Simulation summary

Measurements on BAsO4 (I-4) find a volume of 11.26 Å³/atom (diffraction). We ran GGA-PBE on cristobalite-type BAsO4 (space group I-4) and found that its average volume per atom is 12.0 Å³ per atom.
As measured, AuGa (Pnma) has a volume of 17.14 Å³/atom (diffraction). When AuGa (space group Pnma) is calculated with MACE-MPA-0 (machine-learned potential), the average volume per atom is 18.6 Å³ per atom.
We ran r²SCAN on L12 Ni3Pd (space group Pm-3m) and found that its average volume per atom is 11.7 Å³ per atom.
When TaWN2 (space group P3m1, No. 156) is calculated with SevenNet-l3i5 (machine-learned potential), the average volume per atom is 12.5 Å³ per atom.